Simulation summary

Formula & Symmetry & System & Method & Average volume per atom [A^3/atom] & experiment \\
\hline
LiNbO3-type FeScO3 & - & - & r²SCAN & 10.8 & - \\
CoRhP & Pnma & - & GGA-PBE & 11.8 & - \\
GaBS3 & No. 9 & - & HSEsol & 16.9 & - \\
cubic KBH4 & F-43m & - & r²SCAN & 12.1 & KBH4 (P42/nmc): volume 12.01 Å³/atom (diffraction) \\
AcFeO3 & No. 74 & - & r²SCAN+U & 12.7 & - \\
Na2CrO3 & No. 63 & - & r²SCAN+U & 14.3 & - \\
MnB2O4 & No. 40 & - & r²SCAN+U & 8.4 & - \\
hexagonal CsNiF3 & No. 194 & - & r²SCAN & 17.5 & volume 17.60 Å³/atom (diffraction) \\
Np3Pt3Ga8 & Immm & - & r²SCAN & 18.5 & - \\
NaCaScF6 & P-6 & - & r²SCAN & 11.1 & - \\
Li4SeO5 & No. 15 & - & r²SCAN & 9.6 & - \\
VMoB4 & R-3m & - & r²SCAN & 8.4 & - \\
Na5TlSe4 & No. 23 & - & HSE & 28.9 & - \\
Ra2AcTaO6 & I4/m & - & r²SCANh & 17.3 & - \\
(AsCl3)(BrCl) & No. 1 & - & r²SCAN+D4 & 31.9 & - \\
CrN & No. 139 & - & r²SCAN & 13.0 & CrN (Fm-3m): volume 8.92 Å³/atom (diffraction) \\
LiCrTe2 & No. 164 & - & r²SCAN+rVV10 & 23.1 & - \\
SrCa2TeO6 & P21/c & no spin & r²SCAN & 13.9 & - \\
Na2NiAuO4 & No. 13 & - & r²SCAN+rVV10 & 12.1 & - \\
Mg2ZnP2 & No. 10 & - & r²SCAN+rVV10 & 18.2 & - \\
Sc2Be3C3 & No. 156 & - & r²SCAN & 9.6 & - \\
K2MnO3 & No. 24 & - & r²SCAN+U & 14.8 & - \\
NaCu3S3 & No. 187 & - & GGA-PBEsol & 16.6 & - \\
Cs2MnP2O7 & No. 8 & - & r²SCAN+U & 20.1 & - \\
Y2Ta7Os3B8 & Pmmm & no spin & GGA-PBE & 12.8 & - \\
BaPtO3 & No. 12 & - & r²SCAN & 15.4 & - \\
LiFeNi2 & Fm-3m & - & r²SCAN & 11.1 & - \\
UPuBr6 & No. 174 & - & r²SCAN+rVV10 & 29.8 & - \\
CuBr & No. 160 & - & r²SCAN+D4 & 19.7 & CuBr (F-43m): volume 23.09 Å³/atom (diffraction) \\
CoI6 & No. 114 & - & r²SCAN+U & 50.6 & - \\
KPt2Si2 & No. 139 & - & r²SCAN & 19.1 & - \\
Li2ZnO2 & No. 5 & - & r²SCAN & 9.8 & - \\